| crystal | symmetry | functional | calculated bandgap energy [eV] | expt. |
|---|---|---|---|---|
| CaY₂Te₄ | P2/m | HSE06 hybrid DFT | 1.28 | - |
| elpasolite CLYC | - | an optimally tuned hybrid with spin-orbit coupling | 8.48 | band gap 7.5 eV (estimate from optical spectroscopy) |